DFT results

Calculations on NaCl-type InTe with HSE06 yield an atomic volume of 29.9 Å3/atom. In the lab, it shows a volume of 29.22 Å³/atom (diffraction).

Calculations on AlHf2C MAX phase with optB86b-vdW yield an atomic volume of 16.5 Å3/atom.

Calculations on spinel Ni2GeO4 (-3% [110] uniaxial strain) with MACE-MPA-0 (machine-learned potential) yield an atomic volume of 10.2 Å3/atom.

With PBEsol, we obtain for Pb5S2SeTe2 [I4mm] (+1% biaxial strain in the (110) plane) an atomic volume of 30.3 Å3/atom.

Calculations on orthorhombic VTaTi2Ge2 [Immm] with r²SCAN yield an atomic volume of 15.9 Å3/atom.

With r²SCAN, we obtain for orthorhombic GaAlTa6 [Amm2] an atomic volume of 17.3 Å3/atom.

Calculations on orthorhombic Ga2Au3Ni3 [Pmmm] with SOGGA11 yield an atomic volume of 14.6 Å3/atom.

Calculations on orthorhombic NiCo2Ti3Si3 [Amm2] with r²SCAN yield an atomic volume of 12.8 Å3/atom.

Calculations on rhombohedral Ag2O [R-3m] ((0001) plane strained biaxially by +1.2%) with PET-MAD-S 1.6 (machine-learned potential) yield an atomic volume of 14.3 Å3/atom. Measurements on unstrained Ag2O (Pn-3m) find a volume of 17.98 Å³/atom (diffraction).

Calculations on rhombohedral PbBaI [R-3m] with r2SCAN+D3(BJ) yield an atomic volume of 43.7 Å3/atom.

Calculations on rhombohedral Al2B5N4Sb3 [R3m] with rev-vdW-DF2 yield an atomic volume of 12.6 Å3/atom.

Calculations on tetragonal Ga4RhLaSi2 [P4/mmm] with r2SCAN+SOC yield an atomic volume of 18.3 Å3/atom.